NiCu (space group P-6m2) by GGA-PBEsol (remark: doubtful) => net magnetic moment μ 0.08 μ_B/atom
AgO4I (space group I-42m, No. 121), at a (001) biaxial strain of -1%, indices referred to the ordered structure's axes by GGA-PBE => unit cell dimension a 5.168 Å, cell parameter along the c axis 7.690 Å
W3GeSi5 (space group Fmm2), (100) surface, 9.1 Å film by PET-OMAD-S (machine-learned potential) => surface energy per unit area 2.13 J m-2
Y2PtZn (space group P4/mmm, No. 123), (1 1 0) slab, d_slab = 5.0 Å by GGA-PBE => surface energy per unit area 1.03 J m-2
GaAl2N3 (space group P3m1, No. 156), neutral N vacancy defect (site 5 of 6), 48 atoms per supercell, pure elements as reference by MACE-MPA-0+D3(BJ) (machine-learned potential) => formation energy E_f 5.61 eV
TiIrSi2 (space group Pmc21) by GGA-PBEsol => volume per atom 13.9 A^3/atom
W2Mo (space group I4/mmm), (001) surface, 18.9 Å film by r²SCAN (remark: doubtful: it includes the strain energy of another functional's geometry) => surface energy per unit area 4.38 J m-2
wurtzite BP, (10-10) slab, d_slab = 11.0 Å by r²SCAN => theoretical smallest direct gap 1.698 eV; vs lab value: BP (F-43m): smallest direct gap 4.25 eV (film, photo- and electroreflectance)
karrooite (MgTi2O5) (space group Cmcm, No. 63), (0 0 1) slab, d_slab = 10.0 Å by MACE-MPA-0 (machine-learned potential) => surface energy per unit area 1.11 J m-2
Y2Sc2InN5 (space group I4/mmm) by GGA-PBEsol => elastic stiffness constant C33 351.2 GPa, elastic stiffness constant C44 105.2 GPa, isotropic Poisson ratio (VRH) 0.237
face-centered cubic Ag, (1 1 0) slab, d_slab = 8.5 Å by SCC-DFTB (tight binding) => density of states within about 0.2 eV of the Fermi energy 0.364 states/eV per atom
YLuAl2O6 (space group R32, No. 155) by r²SCAN (remark: doubtful: it includes the strain energy of another functional's geometry) => energy relative to the composition-weighted average of YAlO3 and LuAlO3 in their R-3c forms 0.770 meV per atom
Cd3SeTe2 (space group Cm, No. 8), Sb incorporated on the Se sublattice, 1-in-5 replacement by GGA-PBE (remark: doubtful) => net spin magnetisation per cell 0.217 μB, maximum local spin moment 0.032 μB
Ga2AlP3 (space group Imm2, No. 44) by PBE+D3 => theoretical smallest direct gap 1.973 eV
ordered Sn0.75Ge0.25O2 (space group Immm, No. 71), Sb incorporated on the Sn sublattice (site 1 of 2), 1-in-6 replacement by r2SCAN+D3(BJ) (remark: doubtful: it includes the strain energy of another functional's geometry) => energy of substitution 1.98 eV
alpha-PbO (space group P4/nmm, No. 129), sheet, 2-layer by rev-vdW-DF2 => IP 4.52 eV
bulk Janus 3R-MoSSe, sheet, 1-layer-thick film by revTPSS (remark: doubtful) => electron affinity χ 3.65 eV
MgC2 (space group I4/mmm), (001) surface, 11.3 Å film by GGA-PBE => theoretical smallest direct gap 2.591 eV
Fe2CoCu (space group Pmmm, No. 47) by SevenNet-0 (machine-learned potential) (remark: doubtful: it relaxed to a cell whose proportions differ from the given one's by over 8%) => wavenumber of the lowest-lying optical phonon at the Brillouin zone centre (negative if imaginary) 84.32 cm-1
ε-InSe (space group P-6m2, No. 187), neutral interstitial In, +2% biaxial strain in the (0001) plane, 32-atom supercell by PBE+D3(BJ) => maximum displacement of a host atom from its unrelaxed position 0.422 Å
ordered Mg0.5Zn0.5O (space group P3m1, No. 156) by GGA-PBE => theoretical smallest direct gap 1.754 eV; vs lab value: Mg0.5Zn0.5O (alloy, P63mc): band gap 4.5 eV (film)
ordered Ge0.5Si0.5C (space group P3m1, No. 156), N incorporated on the C sublattice (next to 3 Si), 1-in-18 replacement by PBE+D3(BJ) => energy of substitution 0.08 eV
inverse Heusler Mn2RuSi (space group F-43m, No. 216) by GGA-PBE (remark: doubtful) => volume per atom 12.1 A^3/atom
Sc3In2N5 (space group I4/mmm) by GGA-PBE (remark: doubtful: the gap is so narrow that the bands may be inverted) => harmonic mean of the directional hole effective masses 0.477 m0
Co3Ni2Si10 (space group C2/m, No. 12) by GGA-PBE => theoretical VBM–CBM gap 0.00 eV
beta-Ga2O3 (space group C2/m), (100) surface, 18.2 Å film by r²SCAN => IP 7.42 eV
Si4C2SnGe (space group I-4, No. 82) by MACE-MPA-0 (machine-learned potential) => volume per atom 16.1 A^3/atom
OsRu3B8 (space group Amm2, No. 38), neutral B-on-Ru antisite defect (site 2 of 2), 36 atoms per supercell, pure elements as reference by r²SCAN (remark: doubtful: it includes the strain energy of another functional's geometry) => formation energy E_f 4.19 eV
WMoS2Se2 (space group P3m1, No. 156), As incorporated on the S sublattice (next to 3 W), 1-in-8 replacement by GFN1-xTB (tight binding) => theoretical maximum gap around the Fermi energy 0.328 eV, theoretical energy gap between occupied and unoccupied states 0.000 eV; vs lab value: WMoS2Se2 (alloy, P63/mmc): optical gap 1.74 eV (nanostructure, UV-Vis absorbance)
η-AuSn4 (space group Ccce, No. 68), (0 0 1) slab, d_slab = 9.8 Å by vdW-DF => E_vac − EF 4.15 eV
PtPdNi2Si2 (space group P3m1, No. 156), (11-20) slab, d_slab = 3.9 Å by GGA-PBEsol => theoretical VBM–CBM gap 0.00 eV
HfZr2TiN2 (space group Amm2), (010) surface, 11.4 Å film by GGA-PBEsol => mean nearest-neighbour distance 2.153 Å, vertical distance between the film's topmost and bottommost nuclei 10.43 Å, closest atom–atom distance 2.079 Å